crystal  symmetry  case  lab value  functional  cell volume per atom [Å^3/atom]
rhombohedral RuLiO3  R3c  -  -  GGA-PBEsol  9.4
monoclinic NbTe2  C2/m  +2.25% uniaxial strain along [010]  unstrained NbTe2 (C2/m): volume = 26.20 Å³/atom (diffraction)  GGA-PBEsol  25.5
hexagonal ZnSe (zinc(II) selenide)  P6_3/mmc  -  ZnSe (F-43m): volume = 22.55 Å³/atom (diffraction)  HSE06  19.1
La4Zn4InGa3  Pm  -  -  r²SCAN  23.3